[PET-MAD-S 1.6 (machine-learned potential)] wurtzite gallium(III) nitride, uniaxial strain ∥ [1-100]: +1.2%: volume = 11.4 Å³ per atom; vs expt.: unstrained GaN (P63mc): volume 11.52 Å³/atom (diffraction)
[r2SCAN+rVV10] trigonal TiSnPtSe6 (space group P312, #149), at 1.5 gigapascals: lowest optical phonon at the zone centre (negative if imaginary) = -87.69 cm⁻¹
[PET-OMat-S (machine-learned potential)] B6As3PSb2 (space group P1): longitudinal speed of sound in a polycrystal = 6.967 km/s, transverse speed of sound in a polycrystal = 4.429 km/s, elastic Debye temperature = 588.9 K
[DFT (LDA)] tetragonal V3Ni2 (space group I4/mmm, #139), uniaxial strain ∥ [001]: -1%: theoretical band gap = 0.00 eV
[GW (G0W0@HSE06)] PbFCl-type SrFI: theoretical smallest direct gap = 6.983 eV
[DFT (PBEsol)] La3YIn4S12 (space group Pm): volume = 22.4 Å³ per atom
[PBEsol+DMFT] orthorhombic Ni3S (space group Cmcm, #63), lattice fixed to that of Pd3S: largest lasting moment of a d shell in the paramagnet = 0.718 μB, largest instantaneous moment of a d shell = 1.040 μB, mass enhancement of the quasiparticles = 4.835
[DFT (r2SCAN)] tetragonal Nb4Rh (space group I4/m, #87): density of states within about 0.2 eV of the Fermi level = 0.678 states/eV per atom
[DFT (PBEsol)] trigonal KAgZrF6 (space group P312, #149), at 10 gigapascals (remark: without LO-TO splitting): highest zone-center phonon = 602 cm⁻¹
[DFT (r2SCAN)] monoclinic Li2LaRhO4 (space group P2/m, #10): hole mass (harmonic mean over directions) = 3.714 m_e
[PBEsol+SOC] tetragonal La2Co2PbSi (space group P4mm, #99), lattice fixed to that of La2Co2GeSi: theoretical band gap = 0.00 eV
[DFT (r2SCAN)] orthorhombic Y2Cu2Zn (space group Immm, #71): density of states within about 0.2 eV of the Fermi level = 0.764 states/eV per atom, Drude plasma energy (mean over directions) = 4.128 eV, resistivity times mean free path, ρλ (mean over directions) = 12.83 10⁻¹⁶ Ω m²